Calculated properties

- interstitial Ru in amorphous Zn2SiO4, cell average, taking the minimum-energy configuration from each cell: r2SCAN+rVV10 on r2SCAN geometries (remark: not checked against measurements; a learned potential made the glass) transition level (+4/+3) above E_v 0.45 eV, triple donor level (+3/+2) above E_v 1.18 eV, double donor level (+2/+1) above E_v 1.49 eV, donor level (+1/0) above E_v 2.24 eV
- sodium–copper neutral-atom pair in isolation, energies in the center-of-mass system, collision at zero impact parameter, lowest state found: scalar-relativistic MP2 (remark: not checked against measurements) r_min(E = 3000 eV) 0.2814 Å
- amorphous SiO2 with 4.1 OH per nm², reaction O-H* + HfCp2Cl2 → O-Hf(C5H5)2Cl* + HCl (HfCp2Cl2 = dichlorobis(cyclopentadienyl)hafnium), 1.45 nm² cell, gas at 10 Pa: transition-state theory on rev-vdW-DF2//r2SCAN+rVV10 (remark: this method missed its lab check on sticking probabilities; a lower path may exist; one patch of a glass that a learned potential made; the adsorbed and transition states count from slightly different forms of the surface; the slab has a lower form) Arrhenius activation energy referenced to the adsorbed state at 250 °C 0.85 eV, log10 of the rate constant from the adsorbed state in s⁻¹ at 250 °C 3.1
- the reaction Co(PF3)4* → Co(PF3)3* + PF3* on Co/Si-terminated CoSi(100): harmonic transition-state theory on r2SCAN+rVV10//rev-vdW-DF2 (remark: the same calculation in rev-vdW-DF2 missed its lab check on barriers; the path may rise further; only an estimate, as no saddle converged; the slab's lower magnetic state isn't used) base-10 logarithm of the forward reaction rate constant in s⁻¹ at 200 °C 10.0, base-10 logarithm of the forward reaction rate constant in s⁻¹ at 300 °C 10.2, base-10 logarithm of the forward reaction rate constant in s⁻¹ at 400 °C 10.4, lg(k_rev/s⁻¹) at 300 °C, site-normalised, unit coverages -13.7
- amorphous oxide of In and Ga in the atomic ratio 3:1, In atom (bonded to 6 O; 3.86 Å from the defect) at interstitial H (charge -1; as a hydroxyl; nearest metals In at 2.6 Å, In at 2.7 Å, In at 2.8 Å, In at 2.9 Å and In at 3.1 Å): HSE06 on r2SCAN geometries (remark: such values missed their lab check, which had only other elements; a learned potential made the glass; it may ionize in a larger cell; metals trap two of the electrons, and in HSE06 such forms are almost never as stable as charge +1) ¹¹⁵In quadrupolar coupling constant C_Q 229 MHz
- monoclinic ZrO2 in P21/c, interstitial Zr, charge +3, spin 1/2, about C1 symmetry, nucleus: O with 3 Zr at 2.01 to 2.10 Å, 4.0 Å from the atom with the most spin: HSE06 ¹⁷O principal hyperfine coupling constant (smallest in magnitude) 1.69 MHz, ¹⁷O A-tensor eigenvalue of intermediate magnitude 2.11 MHz, largest-magnitude principal value of the ¹⁷O hyperfine tensor -6.61 MHz, core-polarisation term of the isotropic ¹⁷O HFCC 1.70 MHz
- Σ57 (871)[-111] symmetric tilt grain boundary in fcc Rh: PBEsol (remark: the same calculation in r2SCAN missed its lab check; a lower structure may exist; may depend on the cell's size) excess energy of the grain boundary per unit area 1.414 J m⁻²
- diamond cubic silicon, vacancy–Zn complex (Va_{Si}–Zn_{Si}), most stable configuration of each charge state: HSE06 (remark: the spin is unsure; energies and stresses disagree on it) pressure coefficient of ε(-1/-2) − E_V 74 meV/GPa, ∂(E_CBM − ε(-1/-2))/∂P -92 meV/GPa
- amorphous Si3N4 with 4.3×10¹⁴ cm⁻² NH2 and 4.3×10¹⁴ cm⁻² NH, reaction N-H* + MoO2Br2 → N-MoOBr2(OH)*, 1.16 nm² periodic slab, gas held at 10 Pa: transition-state theory on r2SCAN+rVV10 (remark: this method missed its lab check on sticking probabilities; a lower path may exist; its edge-sharing tetrahedra may be unusually reactive; one patch of a glass that a learned potential made; the product can fall back, so it assumes a further step that takes 1 s; the product is barely a minimum; the slab has a lower form; with estimated vibrations) lg(r_net / s⁻¹) per site, competing pathways excluded, T = 150 °C -6.8, lg(r_net / s⁻¹) per site, competing pathways excluded, T = 250 °C -6.0, lg(r_net / s⁻¹) per site, competing pathways excluded, T = 350 °C -7.1, lg(r_net / s⁻¹) per site, competing pathways excluded, T = 450 °C -8.0
- IGZO in P2/m, Ga-site Pt (Pt_{Ga}), ordered cations, spin moment of 1 μB in the +2 charge state and 0 μB in the +1 charge state: DD-r2SCAN (remark: such values missed their lab check) E_em for electron capture at q = +2 (vertical, if radiative) 2.11 eV, vertical excitation energy from the VBM to the defect level, initial charge state +2 1.98 eV
- layered hexagonal (held flat) GaN with Zn on 12.5% of the cation sites and Hf on 12.5% of the cation sites, stress-free, one quasi-random Ga36Zn6Hf6N48 cell: LDA (remark: not checked against measurements) a lattice parameter 3.339 Å, c 4.665 Å
- bare Mo(110), reaction MoCl5 → MoCl4* + Cl* at a full inhibitor layer of pyrrole (bound by pyrrole → C4H4N* + ½ H2; 4.6 per nm²), 1.54 nm² cell: optB88-vdW//r2SCAN+rVV10 (remark: not checked against measurements; the inhibitors move aside, over an unknown barrier; the top may be a constrained point on the way into the layer) transition-state energy relative to the separated reactants -0.42 eV
- Pt6 cluster on Ir(111), lowest-energy structure found, unreacted with the surface: PBEsol (remark: the same calculation in r2SCAN+rVV10 missed its lab check; a larger cell may hold a lower, longer shape) energy per atom to break the cluster up completely into isolated adatoms on the surface 0.60 eV, energy required to detach a single atom from the cluster onto the bare surface as an isolated adatom 1.06 eV, energy per metal atom referenced to the bulk phase of the metal 0.42 eV, ΔE of fission into supported clusters of size 4 and 2 1.62 eV, ΔE of fission into supported clusters of size 3 and 3 1.42 eV
- the gas-phase reaction AlHF2 → AlF2 + H: r2SCAN-D4//PBE0-D3(BJ) (remark: not checked against measurements) bond dissociation enthalpy at 298 K 342.0 kJ/mol
- Ga dangling bond (backed by three N) with Si in place of the Ga near the interface of Si3N4 on the polar faces of GaN, 0.6 Å inside GaN from interface 1, Si3N4/GaN on the (0001) Ga face: TASK (remark: one site in one model; the defect moves or rebonds away from this site; a nearby site is lower; its depth differs with its charge; the same calculation in HSE06 missed its lab check) thermodynamic charge transition level ε(+2/+1) referenced to the GaN valence band maximum 1.53 eV
- a-TiO2 with a surface OH coverage of 4.1 per nm², reaction O-H* + Ru(tmm)(CO)3 → O-Ru(CO)3(tmm·H)* (Ru(tmm)(CO)3 = tricarbonyl(trimethylenemethane)ruthenium) at a full inhibitor layer of bis(dimethylamino)dimethylsilane (bound by SiMe2(NMe2)2 + H* → SiC4H12N* + C2H7N; 2.0 per nm²), less one molecule per cell,, 1.46 nm² periodic slab, gas held at 10 Pa: transition-state theory on HSE06-D3(BJ)//r2SCAN+rVV10 (remark: not checked against measurements; one patch of a glass that a learned potential made; with estimated vibrations) Arrhenius activation energy referenced to the adsorbed state at 250 °C 1.24 eV, log10 of the rate constant from the adsorbed state in s⁻¹ at 250 °C 0.9, common logarithm of the rate coefficient for the reverse process (per second) at 250 °C 2.4, base-10 logarithm of the per-site forward rate in s⁻¹ at 250 °C, assuming no reverse reaction -5.1
- gas-phase dissociation TiF2(NMe2)⁺ → TiF(NMe2) + F⁺: ωB97M-V//ωB97X-D3(BJ) (remark: not checked against measurements) fragmentation energy at 0 K 16.37 eV
- Pd on W's site in amorphous W2N, mean over sites: RPBE on r2SCAN geometries (remark: not checked against measurements; a learned potential made the glass) site-substitution energy against elemental bulk Pd and W 0.00 eV
- one tin atom on free-standing graphene with a double vacancy whose 4 edge atoms are replaced by oxygen, at the saddle point for penetration through the sheet: r2SCAN+rVV10 E_def(sheet) 4.22 eV
- gas-phase H-loss channel [CHF2CHF]⁺ → [CHF2CF]⁺ + H, parent molecule: 1,2,2-trifluoroethyl radical: ωB97M-V//ωB97X-D3(BJ) (remark: not checked against measurements) fragmentation energy at 0 K 4.84 eV
- hydroxylated monoclinic HfO2(-111), OH_t = 2.3 nm⁻² and OH_br = 2.3 nm⁻² (t = terminal, br = bridging), etch step HBr(g) → Br (on 1 Hf) + H (on 1 O) (HBr splitting its H-Br bond, starting over Hf and O), lateral cell area of 1.31 nm²: RPBE//r2SCAN+rVV10 (remark: not checked against measurements) binding energy of the reactant on the surface before reaction (negative if bound) 0.04 eV, E(product) − E(separated reactants) -0.94 eV
- ruthenium in Fm-3m, In substituting for Ru at the (111) coherent twin boundary: PBEsol on r2SCAN geometries (remark: not checked against measurements; the reference site may not be converged) segregation energy at the site closest to the fault plane (negative = bound) 0.381 eV, segregation energy at the lowest-energy site near the fault (negative = bound) -0.074 eV
- rock-salt HfC in Fm-3m: rev-vdW-DF2 (remark: not checked against measurements) ΔE_f -1.01 eV atom⁻¹ [measured: formation enthalpy = -230.3 kJ/mol (B1, 298 K)]
- elementary step CH3CH2CH2* → CH3CH2CH* + H* on the Si-terminated (210) surface of HfSi (cell with b < c < a): harmonic transition-state theory on r2SCAN+rVV10//rev-vdW-DF2 (remark: the same calculation in rev-vdW-DF2 missed its lab check on barriers) base-10 logarithm of the forward reaction rate constant in s⁻¹ at 200 °C 7.0, base-10 logarithm of the forward reaction rate constant in s⁻¹ at 300 °C 8.0, base-10 logarithm of the forward reaction rate constant in s⁻¹ at 400 °C 8.7, lg(k_rev/s⁻¹) at 300 °C, site-normalised, unit coverages 3.7
- In-Ga-Zn oxide (amorphous, 2:1:2 metal atomic ratio), O atom (bonded to 2 Ga and 2 Zn; 2.91 Å from the defect) at an O vacancy holding two H (charge +2; as one H on metal and a hydroxyl; the missing O was bonded to 3 In and 1 Ga; nearest metals Ga at 1.8 Å, In at 2.3 Å, In at 2.5 Å, In at 2.5 Å and Ga at 3.6 Å): HSE06 on r2SCAN geometries (remark: such values missed their lab check; a learned potential made the glass) ¹⁷O quadrupolar coupling constant C_Q 4.33 MHz
- single W atom on unsupported 1H-phase MoS2 monolayer with one substitutional O at an upper-face S site: RPBE on r2SCAN+rVV10 geometries (remark: not checked against measurements; the atom pulls one of the sheet's from its place; assumes that the spin changes freely; a lower state that displaces an atom of the sheet isn't counted) cross-layer diffusion barrier from the global-minimum site 3.64 eV
- gas-phase reaction Hf(CH3)2Cp2 + SiH3OH → Hf(OSiH3)(CH3)2Cp + CpH, second reactant: a molecular model of a lone silanol, in its smallest model; surface modeled: silica: PBE0-D3(BJ)//ωB97X-D3(BJ) (remark: not checked against measurements) ΔH_rxn at 298 K -4.6 kJ/mol
- intermetallic LaPd5 in P6/mmm: r2SCAN unit-cell parameter a 5.347 Å, lattice constant c 4.467 Å [measured: a = 5.3, c = 4.431 Å (diffraction)]
- Σ17 (410)[001] symmetric tilt boundary of a rock-salt TiC bicrystal: RPBE (remark: not checked against measurements) W_sep 1.49 J m⁻²
- bare TiN(100), bis(cyclopentadienyl)dihydridomolybdenum adsorbed, 1.16 nm² cell: rev-vdW-DF2//r2SCAN+rVV10 (remark: not checked against measurements; crowded by its periodic images; the adsorbed molecule has a nearly broken bond) adsorption energy of the intact molecule, negative when bound -1.79 eV
- surface-hydroxylated (0001) α-Al2O3 (areal density of bridging OH = 15.3 nm⁻²), Cl atom (in Cl3HMoO; bonded to Mo; one of 3 alike) of the adsorbed product of the step O-MoCl4* + H2O → O-MoCl3(OH)* + HCl (earlier: MoCl5 binds at O-H and loses Cl as HCl), θ = 0.73 nm⁻²: r2SCAN+rVV10 (remark: the product may have lower forms) bonded Cl–Mo distance 2.30 Å, vertical distance above the highest heavy atom of the adsorbate-free surface 3.0 Å
- iridium monosilicide in Pnma, self-supporting film (orientation (100), thickness 1.11 nm), 12 atomic planes, both surfaces ending in Si 1.00 Å above the adjacent Ir plane as cut: r2SCAN relaxed interlayer distance between layers 1 and 2 from the top 0.845 Å, relaxed interlayer distance between layers 2 and 3 from the top 0.968 Å, relaxed interlayer distance between layers 3 and 4 from the top 0.772 Å